First-principles data

compound & symmetry & case & experiment & functional & remark & result \\
\hline
Y2CrFeIn & Pmmm & 1 + 1 superlattice & - & DFT-PBEsol & - & volume 20 Å³ per atom \\
AlGaSSe$_2$ & Pmm2 & (2,2) superlattice & - & DFT-HSE06 & - & onset of strong absorption (10 per μm) 4.505 eV; reflectance at 589 nm 15.18 %; refractive index at 589 nm 2.277; extinction coefficient at 589 nm 0.000; refractive index at 193 nm 2.736; extinction coefficient at 193 nm 1.513 \\
TaTiW$_2$ & Pmmm & (3,3) superlattice & - & DFT-r2SCAN & - & volume 16 Å³ per atom \\
Ir$_3$SiGe & P2/m & (1,1) superlattice & - & DFT (LDA) & - & calculated band gap 0.0 eV \\
WAs & Pnma & - & - & MS-PBEl & - & volume 16 Å³ per atom \\
RuGe & Pm-3m & - & - & PBEsol+DMFT & - & largest lasting moment of a d shell in the paramagnet 0.000 μB; largest instantaneous moment of a d shell 1.444 μB; mass enhancement of the quasiparticles 1.089 \\
Hf$_4$InGaC$_2$ & P-3m1 & (3,3) superlattice & - & r²SCAN+SOC & - & density of states within about 0.4 eV of the Fermi level 0.266 states/eV per atom \\
AgAuAl$_2$S$_4$ & P3m1 & (1,1) superlattice & - & DFT-r2SCAN & doubtful & hole mass (harmonic mean over directions) 0.807 m_e \\
MnRhCoAl & F-43m & - & - & DFT-HSE06 & - & density of states within about 0.4 eV of the Fermi level 0.404 states/eV per atom; spin polarisation near the Fermi level -47.72 %; largest spin moment on one atom 3.852 μB \\
Mn2Rh2Co2AlGa & P-4m2 & 2 + 2 superlattice & - & DFT (LDA) & - & volume 12 Å³ per atom \\
IrPtSi$_2$ & Pmc2$_1$ & (1,1) superlattice & - & DFT-r2SCAN & - & density of states within about 0.4 eV of the Fermi level 0.147 states/eV per atom \\
Mo$_2$AlN & P-6m2 & - & - & PBEsol+DMFT & - & largest lasting moment of a d shell in the paramagnet 0.121 μB; largest instantaneous moment of a d shell 1.744 μB; mass enhancement of the quasiparticles 1.144 \\
Hg4Zn2TeSSe4 & Cm & (1,1) superlattice & - & MACE-MPA-0 (machine-learned potential) & - & volume 29 Å³ per atom \\
FeRuNi2Au4 & P4mm & 1 + 1 superlattice & - & DFT-PBEsol & - & volume 14 Å³ per atom \\
U2CuNiP4 & P21/m & 2 + 2 superlattice & - & PET-OMat-S (machine-learned potential) & - & formation energy -0.7 eV per atom \\
Nb$_2$Cr$_3$Co & R-3m & - & - & SOGGA & doubtful: it includes the strain energy of another functional's geometry & formation energy -0.1 eV per atom \\
cadmium carbodiimide & R-3m & - & volume = 13.10 Å³/atom (diffraction) & DFT-HSE06 & - & volume 13 Å³ per atom \\
ScCu$_2$Ag$_3$ & Imm2 & - & - & DFT-r2SCAN & - & density of states within about 0.4 eV of the Fermi level 0.519 states/eV per atom \\
LiBa$_2$CuO$_4$ & P4/mmm & - & - & DFT-r2SCAN & - & volume 15 Å³ per atom \\
Ta2WAl & P4/mmm & - & - & DFT-r2SCAN & - & calculated band gap 0.0 eV \\
CrFeIr$_6$ & P4/mmm & (1,1) superlattice & - & SCAN & - & calculated band gap 0.0 eV \\
WSTe & - & sheet, two layers, parallel, S over W & - & rev-vdW-DF2 & - & calculated band gap 0.2 eV \\
TiAu$_2$ & I4/mmm & - & - & WC & - & calculated band gap 0.0 eV \\
Fe6SiGe & Pm-3 & 1 + 1 superlattice & - & PBEsol+DMFT & - & largest lasting moment of a d shell in the paramagnet 1.335 μB; largest instantaneous moment of a d shell 2.120 μB; mass enhancement of the quasiparticles 3.116 \\
ZrTiPt$_2$Si$_4$ & Amm2 & (1,1) superlattice & - & DFT (LDA) & doubtful: it includes the strain energy of another functional's geometry & formation energy -0.8 eV per atom \\
CsLaS2 & R-3m & - & - & DFT-PBEsol & - & volume 32 Å³ per atom \\
Ca6SeTeS4 & C2, No. 5 & - & - & DFT-HSE06 & - & calculated band gap 2.9 eV \\
Co$_2$CuPtNi$_2$Si$_6$ & Pm & (1,1) superlattice & - & DFT-PBEsol & - & density of states within about 0.4 eV of the Fermi level 0.462 states/eV per atom \\
LiNaTaNbSe$_6$ & Cm & (1,1) superlattice & - & DFT-r2SCAN & - & formation energy -0.8 eV per atom \\
Cr2B & I4/mcm & - & volume = 9.67 Å³/atom (diffraction) & HSE12 & - & volume 9 Å³ per atom \\
ErPS$_4$ & I4$_1$/amd & - & - & DFT-r2SCAN & - & magnetic moment 0.5 μB per atom \\
Hf$_2$CoNi & Amm2 & - & - & DFT-r2SCAN & - & formation energy -0.4 eV per atom \\